formula; symmetry; theory; result; measured
BeGa₂O₄; P2₁/m; HSE06@PBE; theoretical minimum direct energy gap 4.549 eV; -
hcp Sc; P63/mmc; PET-OMat-S (machine-learned potential); "Hill shear modulus 24.59 GPa; Young's modulus (Voigt–Reuss–Hill average) 63.41 GPa; C11 79.28 GPa; C12 35.63 GPa; C13 33.09 GPa; C33 89.85 GPa"; shear modulus = 29.7 GPa (α), Young's modulus = 74.4 GPa (α, 300 K), C11 = 99.3 GPa (295 K, measured values compiled by Hearmon), C12 = 44.8 GPa (single crystal, 300 K), C13 = 29.4 GPa (hcp, single crystal, 298 K), C33 = 106.9 GPa (α, hcp, 300 K)